Simulation summary

t-tellurium, at 1.5 GPa
functional: CHGNet 0.3.0+D3(BJ) (machine-learned potential)
remark: doubtful: it relaxed to a cell whose proportions differ from the given one's by over 8%; without LO-TO splitting
highest-frequency Γ mode without LO–TO splitting: 108 cm⁻¹
expt.: Te (hexagonal (trigonal) tellurium, P3121) at ambient pressure: highest zone-centre phonon 141.1 cm⁻¹ (Raman)

omega-phase titanium, +1% (10-10) biaxial strain
functional: r2SCAN
remark: without LO-TO splitting
highest-frequency Γ mode without LO–TO splitting: 230 cm⁻¹

ordered Sn0.25Si0.75O2 (space group No. 115)
functional: rigid-ion Morse (force field)
remark: without LO-TO splitting
highest-frequency Γ mode without LO–TO splitting: 1081 cm⁻¹

As2 B1 Ga1 (space group No. 160), +2% (10-10) biaxial strain
functional: CHGNet 0.3.0 (machine-learned potential)
remark: without LO-TO splitting
highest-frequency Γ mode without LO–TO splitting: 482 cm⁻¹